Simulation summary

Na2AuO (Pnnm) by r2SCAN -> density 6.28 g/cm3, energy relative to competing phases 52 meV/atom, cohesive energy 3.09 eV atom⁻¹
SrRu2P2 (I4/mmm) by r2SCAN -> B0 97 GPa
Lu5Cr3O12 (P1) by r²SCAN+U -> formation energy -3.32 eV atom⁻¹
BaSnSe2S (Pnma) by r²SCAN+rVV10 -> density 5.52 g/cm3, energy relative to competing phases 16 meV/atom, cohesive energy 4.12 eV atom⁻¹
Hf3Co2Si3 (Cmcm) by PBE -> formation energy -0.84 eV atom⁻¹
PaVF6 (Fm-3m) by r²SCAN+U -> density 4.21 g/cm3, energy relative to competing phases 35 meV/atom
LiLaTiO4 (P4/nmm) by PBE -> cell volume per atom 12.5 Å³/atom [experimental value: volume 12.28 Å³/atom (diffraction)]
RbNa5As2 (P-3m1) by r²SCAN+rVV10 -> cell volume per atom 27.6 Å³/atom